zincblende indium phosphide [F-43m]
functional: SCAN
remark: without LO-TO splitting
highest optical phonon frequency at Γ: 295 cm^-1
measured: highest zone-centre phonon 306.9 cm⁻¹ (zinc blende (B3), confocal micro-Raman)